{"compound": "Bi₄Se₄TeS", "space_group": "C2/m, no. 12", "method": "r2SCAN+rVV10", "atomic volume [A^3/atom]": 29.6}
{"compound": "C₃H₅N₃O₈", "space_group": "Cmc2₁, no. 36", "method": "HSE06+D3(BJ)", "atomic volume [A^3/atom]": 10.4, "observed": "volume 10.48 Å³/atom (293 K, diffraction)"}
{"compound": "Fe₂Co₉Cu", "space_group": "P4/mmm, no. 123", "method": "DFT-r2SCAN", "atomic volume [A^3/atom]": 11.1}
{"compound": "Cu2GeSSe2", "space_group": "Cmc21", "method": "DFT-PBEsol", "atomic volume [A^3/atom]": 20.0}
{"compound": "CsCaSbCl6", "space_group": "P312", "system": "-0.5% biaxial strain in the (0001) plane", "method": "MACE-MPA-0 (machine-learned potential)", "atomic volume [A^3/atom]": 39.3}
{"compound": "V₂Pt₃", "space_group": "Immm, no. 71", "system": "ε_biax = -1.5% in the (100) plane", "method": "DFT-PBEsol", "atomic volume [A^3/atom]": 13.8}
{"compound": "CaSbO₃", "space_group": "C2/m, no. 12", "method": "MACE-MPA-0 (machine-learned potential)", "atomic volume [A^3/atom]": 14.0}
{"compound": "zinc metagermanate", "space_group": "R3̄c, no. 167", "method": "DFT-HSE06", "atomic volume [A^3/atom]": 9.4}
{"compound": "rutile vanadium dioxide", "system": "uniaxially strained by -1.5% along [110]", "method": "MACE-MPA-0 (machine-learned potential)", "atomic volume [A^3/atom]": 10.3, "observed": "unstrained VO2 (P42/mnm): volume 9.77 Å³/atom (diffraction)"}
{"compound": "C14 TiCr2", "space_group": "P63/mmc", "system": "-2% biaxial strain in the (0001) plane", "method": "DFT-HSE06", "atomic volume [A^3/atom]": 12.7, "observed": "unstrained TiCr2 (P63/mmc): volume 14.05 Å³/atom (diffraction)"}
{"compound": "Mg6Te5Se", "space_group": "C2/m", "method": "DFT-HSE06", "atomic volume [A^3/atom]": 25.0}
{"compound": "Rb₂K₂AuBr₂Cl", "space_group": "P2/m, no. 10", "method": "BEEF-vdW", "atomic volume [A^3/atom]": 41.1}
{"compound": "Zr₃PdNiCuAl₃", "space_group": "P6̄, no. 174", "system": "ε_biax = +1.5% in the (112̄0) plane", "method": "MACE-MPA-0 (machine-learned potential)", "atomic volume [A^3/atom]": 17.1}
{"compound": "In₅AlAs₄Sb₂", "space_group": "P3m1, no. 156", "method": "optB88-vdW", "atomic volume [A^3/atom]": 30.6}
{"compound": "MnPd₂In", "space_group": "Fm3̄m, no. 225", "system": "ε_biax = +3% in the (001) plane", "method": "DFT-PBEsol", "atomic volume [A^3/atom]": 15.7}
{"compound": "NbV5C3", "space_group": "P31m", "method": "DFT-PBEsol", "atomic volume [A^3/atom]": 11.2}
{"compound": "SnSc₂Se₂Te₂", "space_group": "Imm2, no. 44", "method": "DFT-PBEsol", "atomic volume [A^3/atom]": 27.2}
{"compound": "TiVN₂", "space_group": "R3̄m, no. 166", "system": "ε_biax = -1.5% in the (0001) plane", "method": "DFT-r2SCAN", "atomic volume [A^3/atom]": 8.9}
{"compound": "BaSrScFeO₆", "space_group": "F4̄3m, no. 216", "method": "SevenNet-0 (machine-learned potential)", "remark": "not the ground state", "atomic volume [A^3/atom]": 12.8}
{"compound": "HfSn₄S₄Se₆", "space_group": "P3m1, no. 156", "method": "PET-OMat-S+D3(BJ) (machine-learned potential)", "atomic volume [A^3/atom]": 24.3}
{"compound": "cyanogen", "space_group": "Pbca, no. 61", "method": "HSE06+D3", "atomic volume [A^3/atom]": 17.4}
{"compound": "ZrSc5Ru8In2", "space_group": "P2/m", "method": "DFT-HSE06", "atomic volume [A^3/atom]": 16.3}
{"compound": "CoPS", "space_group": "P21/c", "method": "DFT-r2SCAN", "atomic volume [A^3/atom]": 13.4}
{"compound": "WAs2", "space_group": "I4/mcm", "method": "SCAN", "atomic volume [A^3/atom]": 16.4}
{"compound": "Y2TeS", "space_group": "R3m", "method": "PET-MAD-S 1.6 (machine-learned potential)", "atomic volume [A^3/atom]": 25.1}
{"compound": "Na2ZnSnSe4", "space_group": "I-42m", "system": "at 4 GPa", "method": "WC", "atomic volume [A^3/atom]": 21.2}
{"compound": "TiCoRhSi", "space_group": "Cmmm, no. 65", "system": "under 5 GPa pressure", "method": "DFT-PBEsol", "atomic volume [A^3/atom]": 12.3}
{"compound": "Ti₃Sn", "space_group": "Cmcm, no. 63", "system": "under 8 GPa pressure", "method": "DFT-r2SCAN", "atomic volume [A^3/atom]": 16.8}
{"compound": "C₄H₈N₂O₂Se", "space_group": "P1̄, no. 2", "system": "ε_biax = +1% in the (010) plane", "method": "PET-MAD-S 1.6+D3(BJ) (machine-learned potential)", "atomic volume [A^3/atom]": 9.8}
{"compound": "UNiGa₅", "space_group": "P4/mmm, no. 123", "method": "DFT-HSE06", "remark": "not the ground state; doubtful", "atomic volume [A^3/atom]": 17.4, "observed": "volume 17.32 Å³/atom (diffraction)"}
{"compound": "La2Co2Ge", "space_group": "R-3m", "method": "DFT-PBEsol", "atomic volume [A^3/atom]": 23.7}
{"compound": "Mg₆Pd₂AlGa", "space_group": "Pmm2, no. 25", "system": "uniaxially strained by +1% along [010]", "method": "DFT-PBEsol", "atomic volume [A^3/atom]": 19.1}